Computed values

* Na3OCl (space group Pm-3m, No. 221), Cl-site Se, 1 in 8: PBEsol net spin moment of the cell 1 μB, largest spin moment on one atom 0.208 μB
* HfOTe (11-20) surface (space group P3m1, No. 156), 3.5 Å film: optB88-vdW ionization energy 6.00 eV
* Sb3GaSe2Te4 (space group Cm, No. 8), nanosheet, 1 layer: PBEsol (remark: doubtful) ionization energy 4.66 eV
* FeNiTlS2 (100) surface (space group I-4m2, No. 119), 5.5 Å film: PBEsol (remark: not the ground state) calculated band gap 0.00 eV
* Y2CH2 (11-20) surface (space group P-3m1, No. 164), 5.4 Å film: PBE density of states within about 0.2 eV of the Fermi level 0.273 states/eV per atom
* SrCaTiSnO6 (space group I-4, No. 82): PBE volume 12.6 Å³/atom
* ordered Ta0.5Nb0.5 (space group Pm-3m, No. 221): PET-MAD-S 1.6 (machine-learned potential) bulk modulus 121 GPa
* ordered Mg0.5Zn0.5S0.5Se0.5 (11-20) surface (space group P3m1, No. 156), 6.0 Å film: PBEsol electron affinity 3.38 eV
* K2AgBi (space group Cmcm, No. 63): BLYP (remark: doubtful: it includes the strain energy of another functional's geometry) formation energy -0.45 eV/atom
* PbSi2 (11-20) surface (space group P3m1, No. 156), 4.2 Å film: PBE surface energy 0.57 J/m2
* ordered Al0.75Ga0.25Te0.5Se0.5 (space group C2, No. 5): r²SCAN calculated band gap 0.00 eV
* ordered Ge0.25Si0.75O2 (space group Cmmm, No. 65), neutral O vacancy (site 1 of 3), 24-atom cell, from the pure elements: SevenNet-l3i5 (machine-learned potential) formation energy 4.36 eV
* ordered CdS0.5Se0.5 (space group R-3m, No. 166), neutral Se-on-S antisite defect, 28-atom cell, from the pure elements: PBE formation energy 0.07 eV
* w-indium nitride (10-10) surface, 9.3 Å film: SevenNet-l3i5+D3(BJ) (machine-learned potential) surface energy 1.45 J/m2
* ordered In0.5Ga1.5O3 (space group R3, No. 146): SevenNet-l3i5 (machine-learned potential) bulk modulus 181 GPa
* fluorite-type PtSn2 (111) surface, 11.3 Å film: PBE surface energy 0.48 J/m2
* Cd2HgZn3Se3Te3 (space group P31m, No. 157): PBE0 calculated band gap 1.34 eV
* Fe2Ni3 (space group C2/m), (100) surface, 10.7 Å film: LDA (remark: doubtful: it includes the strain energy of another functional's geometry) surface energy 3.35 J/m2
* WTiO4 (100) surface (space group I-4m2, No. 119), 7.8 Å film: PBEsol surface energy 1.03 J/m2
* FeB-type lanthanum monosilicide, neutral Si vacancy, 32-atom cell, Si-rich: BLYP (remark: doubtful: it includes the strain energy of another functional's geometry) formation energy 1.45 eV
* Al3PAsSb (space group Cm, No. 8): revPBE calculated band gap 0.95 eV
* nickel (Ni) (space group Fm-3m, No. 225): MACE-MPA-0 (machine-learned potential) volume 10.9 Å³/atom; vs expt.: volume = 10.94 Å³/atom (diffraction)
* CaGaN (space group P4/nmm), Hf substituting for Ca, 1 in 8: LDA (remark: doubtful: it includes the strain energy of another functional's geometry) substitution energy -2.05 eV
* ordered Al0.25Ga0.75P (space group P-43m, No. 215): GFN1-xTB (tight binding) volume 22.2 Å³/atom
* cassiterite (tin dioxide), (001) facet, 6.4 Å film: HSE06@PBE ionization energy 8.35 eV; vs expt.: SnO2 (rutile, P42/mnm): ionisation energy = 8.5 eV
* La4Se3S (space group Pm-3m), I substituting for S, 1 in 4: r²SCAN density of states within about 0.4 eV of the Fermi level 0.594 states/eV per atom
* ordered Sn0.5Ge0.5 (space group F-43m, No. 216): PBEsol density of states within about 0.4 eV of the Fermi level 0.067 states/eV per atom, shear modulus (Hill average) 30.96 GPa, Young's modulus (Hill average) 77.60 GPa, elastic constant C11 81.96 GPa, elastic constant C12 37.61 GPa, elastic constant C44 38.72 GPa
* GaAl2Sb3 (010) surface (space group Cm, No. 8), 6.5 Å film: MACE-MPA-0 (machine-learned potential) surface energy 0.47 J/m2
* HfNF (space group Pmn2_1, No. 31): SevenNet-0 (machine-learned potential) (remark: without LO-TO splitting) highest zone-center phonon frequency 812 cm-1
* TiVC2 (space group P4/mmm): PBE calculated band gap 0.00 eV
* Ti3Co3Si2Ge (space group P-6, No. 174): r²SCAN (remark: doubtful: it includes the strain energy of another functional's geometry) formation energy -0.69 eV/atom
* Fe4Sb3AsS4 (space group P1, No. 1): PBE hole mass (harmonic mean over directions) 1.000 m_e